First-principles data

| formula | space group | case | functional | remark | result | experimental value |
|---|---|---|---|---|---|---|
| V2CGe | P63/mmc | at 9 GPa | DFT-PBEsol | - | ρ_ph(300 K) in the ab plane 18.82 micro-ohm cm; c-axis ρ_e-ph at 300 K 23.69 micro-ohm cm; λ 0.416; electron mean free path (EMFP) at 300 K 5.438 nm | V2CGe (P63/mmc) at ambient pressure: resistivity 21 μΩ cm (295 K), resistivity 36 μΩ cm (300 K) |
| Sc3GeTe2 | #164 | on the lattice of Y3GeTe2 | DFT-PBEsol | - | ρ_ph(300 K) in the ab plane 54.08 micro-ohm cm; c-axis ρ_e-ph at 300 K 57.50 micro-ohm cm; λ 0.351; electron mean free path (EMFP) at 300 K 4.453 nm | - |
| Ni2ZrSi2 | #139 | - | DFT (r2SCAN) | - | ρ_ph(300 K) in the ab plane 16.12 micro-ohm cm; c-axis ρ_e-ph at 300 K 8.730 micro-ohm cm; λ 0.299; electron mean free path (EMFP) at 300 K 8.451 nm | - |
| TaRu5 | P-62m | - | DFT (r2SCAN) | - | ρ_ph(300 K) in the ab plane 35.76 micro-ohm cm; c-axis ρ_e-ph at 300 K 28.21 micro-ohm cm; λ 0.730; electron mean free path (EMFP) at 300 K 2.680 nm | - |
| ZrAuAl | P63mc | on the lattice of ZrAuGa | DFT-PBEsol | - | ρ_ph(300 K) in the ab plane 34.44 micro-ohm cm; c-axis ρ_e-ph at 300 K 65.67 micro-ohm cm; λ 0.209; electron mean free path (EMFP) at 300 K 12.22 nm | - |
| Ni2CaGe2 | #139 | - | DFT (r2SCAN) | - | ρ_ph(300 K) in the ab plane 19.43 micro-ohm cm; c-axis ρ_e-ph at 300 K 16.75 micro-ohm cm; λ 0.436; electron mean free path (EMFP) at 300 K 5.953 nm | - |
| Al4Ru5Ti | #123 | - | DFT (r2SCAN) | - | ρ_ph(300 K) in the ab plane 10.11 micro-ohm cm; c-axis ρ_e-ph at 300 K 23.86 micro-ohm cm; λ 0.364; electron mean free path (EMFP) at 300 K 7.650 nm | - |
| Ru2TiMg | #123 | on the lattice of MgVRu2 | DFT (r2SCAN) | - | ρ_ph(300 K) in the ab plane 13.85 micro-ohm cm; c-axis ρ_e-ph at 300 K 18.09 micro-ohm cm; λ 0.551; electron mean free path (EMFP) at 300 K 5.423 nm | - |
| TiTaAuC | R3m | - | DFT-PBEsol | doubtful | ρ_ph(300 K) in the ab plane 45.71 micro-ohm cm; c-axis ρ_e-ph at 300 K 95.82 micro-ohm cm; λ 0.230; electron mean free path (EMFP) at 300 K 8.835 nm | - |
| TaP | #160 | - | DFT-PBEsol | - | ρ_ph(300 K) in the ab plane 53.66 micro-ohm cm; c-axis ρ_e-ph at 300 K 133.8 micro-ohm cm; λ 0.865; electron mean free path (EMFP) at 300 K 2.347 nm | TaP (I41md): resistivity 77.98 μΩ cm (single crystal, in the basal plane, 300 K, dc transport in a PPMS) |
| Ir2HfY | #123 | - | DFT (r2SCAN) | - | ρ_ph(300 K) in the ab plane 25.83 micro-ohm cm; c-axis ρ_e-ph at 300 K 18.46 micro-ohm cm; λ 0.430; electron mean free path (EMFP) at 300 K 9.048 nm | - |
| NiRhMg4 | #97 | - | DFT (r2SCAN) | - | ρ_ph(300 K) in the ab plane 6.409 micro-ohm cm; c-axis ρ_e-ph at 300 K 14.08 micro-ohm cm; λ 0.215; electron mean free path (EMFP) at 300 K 16.56 nm | - |
| Zr6CSb | R-3 | on the lattice of Ti6CSb | DFT (r2SCAN) | - | ρ_ph(300 K) in the ab plane 84.05 micro-ohm cm; c-axis ρ_e-ph at 300 K 70.85 micro-ohm cm; λ 0.675; electron mean free path (EMFP) at 300 K 2.172 nm | - |
| Sr2GeAl7 | #115 | - | DFT-PBEsol | - | ρ_ph(300 K) in the ab plane 18.80 micro-ohm cm; λ 0.441; electron mean free path (EMFP) at 300 K 7.893 nm | - |
| NiSrSiN | #129 | - | DFT (r2SCAN) | - | ρ_ph(300 K) in the ab plane 35.18 micro-ohm cm; c-axis ρ_e-ph at 300 K 122.8 micro-ohm cm; λ 0.363; electron mean free path (EMFP) at 300 K 5.302 nm | - |
| Hf4RhGa | P4/mmm | - | DFT (r2SCAN) | - | ρ_ph(300 K) in the ab plane 19.55 micro-ohm cm; c-axis ρ_e-ph at 300 K 49.09 micro-ohm cm; λ 0.387; electron mean free path (EMFP) at 300 K 6.086 nm | - |